Calculated properties

When NaOH (P21/m) at ambient pressure is measured, the volume is 10.98 Å³/atom (diffraction). Calculations on orthorhombic NaOH (P = 3 GPa) with DFT (PBE) yield a volume of 10 Å³ per atom.
Calculations on Co2NiBi6O18 (P321) with PBE+U yield a ΔE_f of -1.3 eV per atom.
Calculations on Al12PbSn (P4/mmm) (at 6 GPa) with DFT (PBEsol) (remark: doubtful) yield a density of states within about 0.4 eV of the Fermi energy of 0.561 states/eV per atom.
With DFT (PBE), we obtain for rhombohedral Pd4Ni3 (R-3m) a density of states within about 0.2 eV of the Fermi energy of 1.557 states/eV per atom, a near-E_F spin polarization of -68.69 % and a largest atomic spin magnetic moment of 0.882 μB.
With SCAN, we obtain for tetragonal CoNiZnSn (P4mm) (biaxial ε_∥ = +1.2%, (001) plane) a magnetization M of 0.3 μB per atom.
With RPBE, we obtain for monoclinic Ga2AlPAs2 (Pm) a calculated electronic band gap of 1.3 eV.
With DFT (PBE), we obtain for Ga3Al4PAs6 (Cm) (-2% biaxial strain in the (100) plane) a ΔE vs. the undeformed cell of 9.114 meV atom⁻¹ and a ⟨σ_∥⟩ (tension positive) of -3.148 GPa.
With DFT (PBE), we obtain for hexagonal TiReTe4 (P-6m2) (P = 3 GPa) a magnetization M of 0.1 μB per atom.
Calculations on triclinic HfTa2Nb2C5 (P1) (P1 ordering) with DFT (PBEsol) yield a calculated electronic band gap of 0.0 eV.
As measured, NbN (Fm-3m) has a bulk modulus of 319 GPa (on a polycrystal). Calculations on NbN (Fm-3m) (on the lattice of ZrN) with vdW-DF-cx yield a bulk modulus B_0 of 196 GPa.
With PW91, we obtain for hexagonal Ta2HfN3 (P-6) a ΔE_f of -1.4 eV per atom.
Calculations on Ba3WS6 (Fm-3m) (at 4.5 GPa) with B3LYP yield a calculated electronic band gap of 1.0 eV.
Calculations on orthorhombic ordered Zr0.5Ti0.5Si (Pmn2_1) with PET-OMAD-S (machine-learned potential) yield a ΔE_f of -0.9 eV per atom.
With DFT (PBE), we obtain for Ho3CdNiS7 (P63) a ΔE_f of -1.6 eV per atom.
Calculations on alpha-GeTe (R3m) (uniaxially strained by +0.5% along [11-20]) with PBE0@PBE yield a calculated direct gap E_g,dir of 1.243 eV.
Calculations on OsAl2 (Immm) with r2SCAN meta-GGA (remark: doubtful) yield a ΔE_f of -0.3 eV per atom.
Calculations on monoclinic La2SiGeO7 (Cm) with AM05 yield a calculated electronic band gap of 4.4 eV.
With DFT (PBEsol), we obtain for monoclinic ordered Si0.5Ge0.5 (Cm) a G_VRH of 55.69 GPa and a Young's modulus E in the Hill approximation of 136.2 GPa.
Calculations on orthorhombic ordered W0.25Mo0.75C (Imm2) with DFT (PBEsol) yield a lattice constant a of 2.893 Å, a b-axis length of 11.24 Å, a lattice parameter c of 5.013 Å, a D_calc of 10.59 g/cc, a mean NN distance of 2.181 Å and a shortest center-to-vertex distance in the C coordination polyhedron of 2.178 Å.
When CsCd4As3 (P4/mmm) is measured, the volume is 27.29 Å³/atom (200 K, diffraction). With revPBE, we obtain for CsCd4As3 (P4/mmm) a volume of 29 Å³ per atom.
Measurements on unstrained SnO (P4/nmm) find a smallest direct gap of 2.27 eV. Calculations on orthorhombic SnO (Pmn2_1) (biaxial ε_∥ = +1%, (010) plane) with LAK yield a calculated direct gap E_g,dir of 2.364 eV.
Calculations on Zn4Se3S (P-43m) with PBEsol0 yield a calculated electronic band gap of 3.1 eV.
With HSE06@PBE, we obtain for triclinic ordered LiAl0.25Ga0.75O2 (P1) (biaxial ε_∥ = +2.4%, (001) plane) a calculated electronic band gap of 5.3 eV.
When Si3N4 (amorphous) is measured, the band gap is 5.0 eV (298 K). With HSE06 hybrid DFT, we obtain for beta-Si3N4 (starting from the P63 structure) a calculated electronic band gap of 5.7 eV.